Computed values

With MACE-MPA-0 (machine-learned potential), we obtain for In2AlNP2 (P3m1) an elastic tensor component C44 of 26.02 GPa, a ν (Hill average) of 0.317, an empirical Vickers hardness estimate of 5.124 GPa, a longitudinal sound velocity vl (polycrystalline) of 5.350 km s⁻¹, a shear sound speed (polycrystalline) of 2.768 km s⁻¹ and an elastic-constant Debye temperature TD of 335.5 K.

Calculations on ordered Sc0.5Ga0.25Al0.25N (I-4, no. 82) with PET-OMat-S (machine-learned potential) yield an elastic tensor component C44 of 94.74 GPa and a ν (Hill average) of 0.323.

With EAM (force field), we obtain for CoPd2Ni2 intermetallic (I4mm, no. 107) an elastic tensor component C44 of 82.71 GPa.

Calculations on Mg2Zn2TeSe3 (R3m) with MACE-MPA-0 (machine-learned potential) yield an elastic tensor component C44 of 15.57 GPa, a maximum phonon frequency at Γ (simulation cell) of 312.5 cm⁻¹, a ν (Hill average) of 0.320, a longitudinal sound velocity vl (polycrystalline) of 4.085 km s⁻¹, a shear sound speed (polycrystalline) of 2.100 km s⁻¹ and an elastic-constant Debye temperature TD of 233.0 K.

With EAM (force field), we obtain for Fe2Co3PtNi2 intermetallic (R3m, no. 160) an elastic tensor component C44 of 47.45 GPa and a maximum phonon frequency at Γ (simulation cell) of 301.4 cm⁻¹.

With MACE-MPA-0 (machine-learned potential), we obtain for high-temperature tetragonal niobium oxyphosphate an elastic tensor component C44 of 38.50 GPa, a ν (Hill average) of 0.258, a longitudinal sound velocity vl (polycrystalline) of 6.595 km s⁻¹, a shear sound speed (polycrystalline) of 3.768 km s⁻¹ and an elastic-constant Debye temperature TD of 532.7 K.

With DFT (PBEsol), we obtain for InTe (I4/mcm) (remark: doubtful) an elastic tensor component C44 of 18.09 GPa, a ν (Hill average) of 0.244, a longitudinal sound velocity vl (polycrystalline) of 2.771 km s⁻¹, a shear sound speed (polycrystalline) of 1.612 km s⁻¹ and an elastic-constant Debye temperature TD of 170.3 K. When InTe (I4/mcm) is measured, the Debye temperature is 169 K (single crystal, calorimetric, T^3 term of the specific heat).

Calculations on ordered Ga0.5Al0.5P0.5Sb0.5 (R3m, no. 160) with PET-OMat-S (machine-learned potential) yield an elastic tensor component C44 of 28.68 GPa, a ν (Hill average) of 0.266, an empirical Vickers hardness estimate of 4.680 GPa, a longitudinal sound velocity vl (polycrystalline) of 4.897 km s⁻¹, a shear sound speed (polycrystalline) of 2.763 km s⁻¹ and an elastic-constant Debye temperature TD of 310.9 K.

With PET-OMAD-S (machine-learned potential), we obtain for VWGe2Si2 (P4/mmm, no. 123) an elastic tensor component C44 of 153.0 GPa, a ν (Hill average) of 0.196, a longitudinal sound velocity vl (polycrystalline) of 6.434 km s⁻¹, a shear sound speed (polycrystalline) of 3.956 km s⁻¹ and an elastic-constant Debye temperature TD of 542.5 K.

With DFT (PBE), we obtain for alpha-aluminum fluoride (R-3c, no. 167) an elastic tensor component C44 of 60.50 GPa, a maximum phonon frequency at Γ (simulation cell) of 683.0 cm⁻¹, a ν (Hill average) of -0.013, a longitudinal sound velocity vl (polycrystalline) of 6.179 km s⁻¹, a shear sound speed (polycrystalline) of 4.398 km s⁻¹ and an elastic-constant Debye temperature TD of 623.3 K.

With SevenNet-0 (machine-learned potential), we obtain for Hf2ZrCN (R3m) an elastic tensor component C44 of 35.89 GPa, a ν (Hill average) of 0.359, a longitudinal sound velocity vl (polycrystalline) of 4.906 km s⁻¹, a shear sound speed (polycrystalline) of 2.299 km s⁻¹ and an elastic-constant Debye temperature TD of 312.6 K.

Calculations on ordered Mg0.2Zn0.8O (R3m, no. 160) with MACE-MPA-0+D3(BJ) (machine-learned potential) yield an elastic tensor component C44 of 35.60 GPa.

With MACE-MPA-0 (machine-learned potential), we obtain for CoNiCu intermetallic (P3m1, no. 156) an elastic tensor component C44 of 67.72 GPa, a ν (Hill average) of 0.299, a longitudinal sound velocity vl (polycrystalline) of 5.596 km s⁻¹, a shear sound speed (polycrystalline) of 2.998 km s⁻¹ and an elastic-constant Debye temperature TD of 444.8 K.

Calculations on CdAsSe3 (R-3) with rVV10 yield an elastic tensor component C44 of 9.09 GPa, a maximum phonon frequency at Γ (simulation cell) of 265.2 cm⁻¹ and a ν (Hill average) of 0.300.

With PET-OMat-S+D3(BJ) (machine-learned potential), we obtain for 1T-HfSe2 (P-3m1) an elastic tensor component C44 of 16.81 GPa and a ν (Hill average) of 0.209.

With PET-OMat-S (machine-learned potential), we obtain for In6PAs3Sb2 (P3m1, no. 156) an elastic tensor component C44 of 24.79 GPa.